Simulation summary

| Crystal | Space group | System | Method | Remark | Result | measured |
|---|---|---|---|---|---|---|
| MoO3 (molybdenum trioxide) | R3c, rhombohedral | temperature: 300 | PET-MAD, anharmonic (SCPH), on a structure that the potential relaxed and DFT didn't | - | lowest static phonon frequency in the supercell at 300 K (SCPH, machine-learned potential) 58 cm^-1; lowest cell-doubling ω_static (SCPH, 300 K, MLIP) 80 cm^-1; static ω(Γ) of the lowest optical mode, if IR-active, at T = 300 K (SCPH, MLIP) 90 cm^-1; σ^A (300 K, SCPH, MLIP, incl. zero-point motion) 0.22; SCPH phonon free energy at 300 K using a machine learning interatomic potential 48.0 meV per atom; dynamical stabilization temperature (SCPH, machine-learned potential) 0.0 K | - |
| CaAlB3O7 | Cmme, orthorhombic | - | HSE06 with spin-orbit coupling where it matters, at 300 K | - | electron density-of-states effective mass (HSE06) 0.83 m_e | - |
| delta-yttrium disilicate | Pnma, orthorhombic | - | r2SCAN meta-GGA | - | bulk modulus B 120 GPa | Y2Si2O7 (γ, P21/c): bulk modulus 112 GPa (ceramic) |
| CsCl-type MgPd | - | - | r2SCAN meta-GGA | - | volume 16 A^3/atom | volume 15.78 Å³/atom (diffraction) |
| SrLaPrCo2ThO8 | Cm | (112) surface | r2SCAN meta-GGA | - | surface energy 0.9 J m⁻² | - |
| KWO3F | P321 | - | r2SCAN meta-GGA | - | volume 16 A^3/atom | - |
| La4Pt9Ga24 | C2/m, monoclinic | (130)-oriented surface | r2SCAN meta-GGA | - | vacuum work function 3.6 eV | - |
| YAl3C3 | P63/mmc | (10-11) surface | r2SCAN+rVV10 | may be polar | surface energy 2.3 J m⁻² | - |